{"compound": "Ni₃Cd₂Sn", "space_group": "Fmm2", "system": "pH: 5", "method": "a Pourbaix diagram (r²SCAN, with tabulated energies of ions and oxides)", "aqueous decomposition free energy ΔG_pbx at 0 V and pH 5 [eV atom⁻¹]": 0.35, "fraction of atoms, not counting oxygen and hydrogen, that pass into solution or the gas phase at pH 5 and a potential of 0 V [%]": 83, "volume of oxygen-bearing solid decomposition products relative to the original volume at 0 V and pH 5": 0.4}